Calculated properties

1. Ni5Cu3Al4 in P3m1, at 10 GPa: PBEsol unit-cell parameter a 3.949 angstrom, c-axis length 9.748 angstrom, density ρ 7.466 g/cm³, average distance from each atom to its closest neighbor 2.393 angstrom, shortest Al–neighbor distance in the first coordination shell 2.364 angstrom, longest Al bond length in the first coordination shell 2.895 angstrom
2. Ti4Co5Ni in P4/mmm: PBE unit-cell parameter a 3.002 angstrom, c-axis length 14.10 angstrom, density ρ 7.118 g/cm³, average distance from each atom to its closest neighbor 2.527 angstrom, shortest Co–neighbor distance in the first coordination shell 2.471 angstrom, longest Co bond length in the first coordination shell 3.002 angstrom
3. Sc$_{2}$Ge$_{2}$Te$_{5}$ in P$\bar{3}$m1: rev-vdW-DF2 unit-cell parameter a 4.168 angstrom, c-axis length 17.06 angstrom, density ρ 5.648 g/cm³, average distance from each atom to its closest neighbor 2.915 angstrom
4. potassium sodium chromium selenide KNaCr$_{2}$Se$_{4}$ in C2/m, non-spin-polarized: PBEsol unit-cell parameter a 15.06 angstrom, b lattice parameter 3.450 angstrom, c-axis length 6.005 angstrom, density ρ 5.160 g/cm³, average distance from each atom to its closest neighbor 2.529 angstrom
5. CoCu in P3m1, -1.5% biaxial strain in the (0001) plane: PBE unit-cell parameter a 2.473 angstrom, c-axis length 12.67 angstrom, density ρ 9.094 g/cm³, average distance from each atom to its closest neighbor 2.456 angstrom, shortest Co–neighbor distance in the first coordination shell 2.423 angstrom, longest Co bond length in the first coordination shell 2.583 angstrom
6. osmium technetium oxide OsTcO$_{6}$ in P4/mmm, under 4 GPa pressure: PBEsol unit-cell parameter a 5.239 angstrom, c-axis length 3.699 angstrom, density ρ 6.282 g/cm³, average distance from each atom to its closest neighbor 1.849 angstrom, shortest Os–neighbor distance in the first coordination shell 1.849 angstrom, volume strain ε$_{V}$ -1.578 %
7. AgCuS in Cmcm, +2.4% uniaxial strain along [100]: r2SCAN unit-cell parameter a 4.031 angstrom, b lattice parameter 6.667 angstrom, c-axis length 8.190 angstrom, density ρ 6.139 g/cm³, average distance from each atom to its closest neighbor 2.322 angstrom, shortest Cu–neighbor distance in the first coordination shell 2.265 angstrom [experimental value: AgCuS (Cmcm): a = 4.06, b = 6.66, c = 7.99 Å (diffraction, on the paper's own axes); unstrained AgCuS (stromeyerite, Cmcm): density = 6.26 g/cm³]
8. MnCl2 in C2/m, -1.2% biaxial strain in the (001) plane: rev-vdW-DF2 unit-cell parameter a 6.230 angstrom, b lattice parameter 3.605 angstrom, c-axis length 6.216 angstrom, density ρ 3.178 g/cm³, average distance from each atom to its closest neighbor 2.513 angstrom, shortest Cl–neighbor distance in the first coordination shell 2.513 angstrom [experimental value: unstrained MnCl2 (hexagonal, R-3m): density = 2.98 g/cm³ (298 K)]
9. magnesium cadmium zinc telluride MgCd$_{3}$ZnTe$_{5}$ in Cm, +2% biaxial strain parallel to (001): r2SCAN unit-cell parameter a 15.41 angstrom, b lattice parameter 4.644 angstrom, c-axis length 11.13 angstrom, density ρ 5.188 g/cm³, average distance from each atom to its closest neighbor 2.766 angstrom, shortest Mg–neighbor distance in the first coordination shell 2.799 angstrom
10. intermetallic Fe$_{2}$Co$_{3}$Ni in Cm, +1.5% biaxial strain parallel to (100): PBE unit-cell parameter a 8.310 angstrom, b lattice parameter 4.066 angstrom, c-axis length 4.989 angstrom, density ρ 8.379 g/cm³, average distance from each atom to its closest neighbor 2.406 angstrom, shortest Ni–neighbor distance in the first coordination shell 2.458 angstrom
11. Bi3AsO7 in P-1, +1% biaxial strain in the (001) plane: PBE unit-cell parameter a 6.513 angstrom, b lattice parameter 7.213 angstrom, c-axis length 7.532 angstrom, density ρ 8.207 g/cm³, average distance from each atom to its closest neighbor 2.009 angstrom, shortest As–neighbor distance in the first coordination shell 1.842 angstrom
12. Si$_{4}$CGe$_{3}$ in Pm: PBE unit-cell parameter a 6.501 angstrom, b lattice parameter 3.767 angstrom, c-axis length 12.36 angstrom, density ρ 3.755 g/cm³, average distance from each atom to its closest neighbor 2.209 angstrom, lattice angle β of the conventional cell 90.45 °
13. α-platinum(IV) oxide in P$\bar{3}$m1: r2SCAN+rVV10 unit-cell parameter a 3.134 angstrom, c-axis length 4.014 angstrom, density ρ 11.04 g/cm³, average distance from each atom to its closest neighbor 2.035 angstrom [experimental value: a = 3.08, c = 4.19 Å (hexagonal), density = 10.2 g/cm³]
14. molybdenum cobalt silicide MoCoSi in F$\bar{4}$3m: PBEsol unit-cell parameter a 5.490 angstrom, density ρ 7.344 g/cm³, average distance from each atom to its closest neighbor 2.377 angstrom, shortest Co–neighbor distance in the first coordination shell 2.377 angstrom, longest Co bond length in the first coordination shell 2.377 angstrom
15. NiCu4 in R-3m, +2.4% uniaxial strain along [0001]: PBEsol unit-cell parameter a 2.483 angstrom, c-axis length 31.46 angstrom, density ρ 9.282 g/cm³, average distance from each atom to its closest neighbor 2.483 angstrom, shortest Ni–neighbor distance in the first coordination shell 2.483 angstrom, longest Ni bond length in the first coordination shell 2.510 angstrom
16. La2CdMoO6 in R-3, biaxial ε_∥ = -1%, (0001) plane: PBEsol unit-cell parameter a 5.859 angstrom, c-axis length 13.67 angstrom, density ρ 7.138 g/cm³, average distance from each atom to its closest neighbor 2.095 angstrom, shortest La–neighbor distance in the first coordination shell 2.330 angstrom, longest La bond length in the first coordination shell 2.330 angstrom